Calculated properties

[optB86b-vdW] HfB₂O₅ (P2₁/c, No. 14): isotropic modulus of rigidity = 142 GPa, orientation-averaged Young's modulus = 353 GPa, polycrystalline Poisson's ratio ν = 0.246, elastic stiffness constant C11 = 402 GPa, elastic stiffness constant C12 = 143 GPa, elastic stiffness constant C13 = 109 GPa
[revPBE] CoNb2O6 (Pbcn): average volume per atom = 11.8 Å^3/atom; vs measured: volume = 11.32 Å³/atom (diffraction)
[DFT (LDA)] Cr₂₃C₆ (Fm3̄m, No. 225): a-axis length = 10.348 Å; vs measured: a = 10.659 Å (complex fcc)
[r²SCAN+U] cubic NiCr₂O₄: spin magnetic moment μS on the nickel atom = 1.66 Bohr magnetons, spin magnetic moment μS on the chromium atom = 2.45 Bohr magnetons; vs measured: NiCr2O4 (Fddd): ordered moment = 1.83 μB (for Ni, 2 K, neutron powder diffraction), ordered moment = 1.49 μB (for Cr, 2 K, neutron powder diffraction)
[optB88-vdW] Th3P4-type La₃Se₄: longitudinal acoustic velocity (vL) = 4.03 km s⁻¹, transverse sound speed cT = 2.07 km s⁻¹, Debye characteristic temperature = 230 K; vs measured: Debye temperature = 195 K (calorimetric)
[hybrid DFT (HSE06)] LuRh₂ Laves phase: a-axis length = 7.408 Å; vs measured: a = 7.416 Å (diffraction)
[r²SCAN+D4] OsSb₂ (Pnnm, No. 58): average volume per atom = 21.5 Å^3/atom; vs measured: volume = 21.24 Å³/atom (298 K, diffraction)
[HSE06+D3] spinel ZnGa₂O₄ (Fd3̄m, No. 227): isotropic modulus of rigidity = 89.7 GPa, orientation-averaged Young's modulus = 235 GPa, polycrystalline Poisson's ratio ν = 0.309, elastic stiffness constant C11 = 281 GPa, elastic stiffness constant C12 = 168 GPa, elastic stiffness constant C13 = 168 GPa; vs measured: Young's modulus = 227 GPa (polycrystal)